Simulation summary

## w-BN (P63mc), +3% biaxial strain in the (0001) plane
DFT (LDA) results
ε(0): 7.0
lab value: unstrained BN (phase not stated): static permittivity = 7.1 (298 K, from infrared measurement)

## MnB₂ (P6/mmm), -3.6% biaxial strain in the (11-20) plane
DFT (r2SCAN) results
remark: not the ground state; doubtful
cell volume per atom: 7.4 Å³/atom
lab value: unstrained MnB2 (P6/mmm): volume = 7.92 Å³/atom (diffraction)

## LiBiO3 (P21/c)
DFT-PBEsol results
lowest ω_opt(Γ) (< 0 if imaginary): 51.68 1/cm

## Zn₃SeTe₂ (P3m1), -1% biaxial strain in the (0001) plane
DFT (r2SCAN) results
theoretical smallest direct gap: 1.152 eV

## AlIn₃P₂Sb₂ (R3m), -0.5% uniaxial strain along [11-20]
DFT-PBEsol results
total energy per atom referenced to zero strain: 0.085 meV per atom
σ (uniaxial, tension positive): -0.253 GPa

## SiSn (F4̄3m), +2% uniaxial strain along [111]
GFN1-xTB (tight binding) results
lowest ω_opt(Γ) (< 0 if imaginary): 354.8 1/cm

## LiNbO3-type TiMgO₃ (R3c)
DFT-PBEsol results
m_e*: 1.78 m_e

## FeCoN₂ (P4̄m2), +2.4% biaxial strain in the (001) plane, other dimensions held
SCAN results
electronic density of states near the Fermi level (within about 0.2 eV): 0.656 states/eV per atom
average v_F: 3.119 10⁵ m/s

## LiCo6P4 (P-6m2), +4.5% biaxial strain in the (10-10) plane, other dimensions held
DFT-PBEsol results
theoretical band-gap energy: 0.00 eV

## Al₂NiTi (Fm3̄m)
DFT-PBEsol results
remark: doubtful
shear modulus (VRH average): 21.85 GPa
Young's modulus (Voigt–Reuss–Hill average): 62.11 GPa
elastic stiffness coefficient c11: 149.1 GPa
elastic stiffness coefficient c12: 123.0 GPa
elastic stiffness coefficient c44: 30.89 GPa
ν_H: 0.421

## Al₂GaN₃ (P3m1), -0.5% biaxial strain in the (0001) plane
DFT-PBEsol results
m_h* (harmonic average over directions): 0.707 m_e
total energy per atom referenced to zero strain: 0.802 meV per atom
mean in-plane normal stress in the tension-positive convention: -2.278 GPa

## orthorhombic GeS (Pnma), +2.4% biaxial strain in the (100) plane
DFT (LDA) results
m_e*: 0.26 m_e

## AuCu3-type In₃Sc
DFT-PBE results
cell volume per atom: 23.4 Å³/atom
lab value: volume = 22.18 Å³/atom (diffraction)

## SnTi₂Ca₃O₉ (Amm2)
PBE0 results
theoretical band-gap energy: 4.79 eV

## NaYAsBr (P4/mmm)
DFT (LDA) results
theoretical band-gap energy: 0.00 eV

## Nb₃W₂ (Fmmm)
DFT-PBEsol results
electronic density of states near the Fermi level (within about 0.2 eV): 0.764 states/eV per atom